At the PBEsol level, Fe₃Pt₂PdNi₆ intermetallic (Pmm2) shows a unit cell dimension a of 3.613 angstrom, a unit-cell parameter b of 3.649 angstrom, a c of 10.82 angstrom, a ρ of 11.82 g/cm³, a mean distance to the closest neighbouring atom of 2.516 angstrom and a minimum first-shell distance around Pt of 2.552 angstrom. According to r²SCAN, Hg₂CdS₂Se (R3m) has a unit cell dimension a of 4.249 angstrom, a c of 31.18 angstrom, a ρ of 6.712 g/cm³, a mean distance to the closest neighbouring atom of 2.578 angstrom, a minimum first-shell distance around S of 2.553 angstrom and a first-shell S bond distance (max.) of 2.585 angstrom. At the PBEsol level, NiPt₂Cu₃ intermetallic (Pmmm) shows a unit cell dimension a of 2.677 angstrom, a unit-cell parameter b of 3.545 angstrom, a c of 7.922 angstrom, a ρ of 14.12 g/cm³ and a mean distance to the closest neighbouring atom of 2.558 angstrom. According to r²SCAN, Ti5Te4 (I4/m) (at 0.5 GPa) has a unit cell dimension a of 10.18 angstrom, a c of 3.746 angstrom, a ρ of 6.420 g/cm³, a mean distance to the closest neighbouring atom of 2.792 angstrom, a minimum first-shell distance around Te of 2.779 angstrom and a first-shell Te bond distance (max.) of 2.899 angstrom. Experimentally, Ti5Te4 (Ti5Te4 type, tI18, I4/m) at ambient pressure has a = 10.16, c = 3.772 Å. According to r²SCAN, Pb₇SSe₅Te (R3m) has a unit cell dimension a of 4.384 angstrom, a c of 75.13 angstrom, a ρ of 7.986 g/cm³, a mean distance to the closest neighbouring atom of 3.083 angstrom, a minimum first-shell distance around Se of 3.085 angstrom and a first-shell Se bond distance (max.) of 3.096 angstrom. According to r2SCAN+D3(BJ), C2H8FN4O4P (Cc) (at 3 GPa) has a unit cell dimension a of 6.591 angstrom, a unit-cell parameter b of 6.520 angstrom, a c of 15.29 angstrom, a ρ of 2.083 g/cm³, a mean distance to the closest neighbouring atom of 1.148 angstrom and a minimum first-shell distance around H of 1.007 angstrom. When C2H8FN4O4P (Cc) is measured, a = 6.657, b = 6.995, c = 16.288 Å (single crystal, 119.8 K, single-crystal X-ray diffraction, on the paper's own axes). According to PBEsol, FeCoIn intermetallic (P3m1) has a unit cell dimension a of 4.208 angstrom, a c of 5.291 angstrom, a ρ of 9.399 g/cm³ and a mean distance to the closest neighbouring atom of 2.545 angstrom. At the PBEsol level, Mn4Ni5 (I4/mmm) (remark: not the ground state) shows a unit cell dimension a of 7.474 angstrom, a c of 3.600 angstrom, a ρ of 8.476 g/cm³, a mean distance to the closest neighbouring atom of 2.439 angstrom, a minimum first-shell distance around Ni of 2.413 angstrom and a first-shell Ni bond distance (max.) of 2.538 angstrom. At the PBEsol level, CoCdMgAs₂O₈ (P1) shows a unit cell dimension a of 5.276 angstrom, a unit-cell parameter b of 5.278 angstrom, a c of 6.783 angstrom, a ρ of 4.762 g/cm³, a mean distance to the closest neighbouring atom of 1.790 angstrom and a minimum first-shell distance around Mg of 1.970 angstrom. According to r²SCAN, Hf2S (P63/mmc) (-2.4% uniaxial strain along [1-100]) has a unit cell dimension a of 3.328 angstrom, a c of 11.80 angstrom, a ρ of 11.23 g/cm³, a mean distance to the closest neighbouring atom of 2.613 angstrom, a minimum first-shell distance around S of 2.613 angstrom and a first-shell S bond distance (max.) of 2.629 angstrom. Measurements on unstrained Hf2S (P63/mmc) find a = 3.37, c = 11.79 Å (X-ray diffraction) and a density of 11 g/cm³ (x-ray). At the r²SCAN level, Y4Zn3Ga (R-3m) (at 1 GPa) shows a unit cell dimension a of 5.015 angstrom, a c of 24.63 angstrom, a ρ of 5.773 g/cm³, a mean distance to the closest neighbouring atom of 3.046 angstrom, a minimum first-shell distance around Y of 3.020 angstrom and a first-shell Y bond distance (max.) of 3.138 angstrom. According to r²SCAN, SrAg₂AuGa₄ intermetallic (I4/mmm) (+3.6% uniaxial strain parallel to [001]) has a unit cell dimension a of 6.143 angstrom, a c of 17.76 angstrom, a ρ of 7.720 g/cm³, a mean distance to the closest neighbouring atom of 2.740 angstrom, a minimum first-shell distance around Sr of 3.367 angstrom and a first-shell Sr bond distance (max.) of 3.648 angstrom. According to r²SCAN, In₃Ag₂Co₂Sb₃ (indium silver cobalt antimonide) (P3m1) (-1.2% uniaxial strain parallel to [1-100]) has a unit cell dimension a of 4.167 angstrom, a c of 14.01 angstrom, a ρ of 8.159 g/cm³, a mean distance to the closest neighbouring atom of 2.664 angstrom, a minimum first-shell distance around In of 2.630 angstrom and a first-shell In bond distance (max.) of 3.142 angstrom. According to HSE06+D3, GeBr₃ (R-3) has a unit cell dimension a of 6.879 angstrom, a c of 22.61 angstrom, a ρ of 3.359 g/cm³ and a mean distance to the closest neighbouring atom of 2.285 angstrom. According to HSE06+D3, zinc aluminum selenide (ZnAl₂Se₄) (R-3m) (+3% biaxial strain parallel to (0001)) has a unit cell dimension a of 3.956 angstrom, a c of 38.16 angstrom, a ρ of 4.193 g/cm³, a mean distance to the closest neighbouring atom of 2.403 angstrom, a minimum first-shell distance around Al of 2.297 angstrom and a first-shell Al bond distance (max.) of 2.497 angstrom. Experimentally, unstrained ZnAl2Se4 (chalcopyrite type, I-4) has a density of 4.37 g/cm³. At the r²SCAN level, ordered Ba₀.₅Sr₀.₅TaO₃ (P4/mmm) shows a unit cell dimension a of 4.067 angstrom, a c of 8.130 angstrom, a ρ of 8.432 g/cm³ and a mean distance to the closest neighbouring atom of 2.193 angstrom.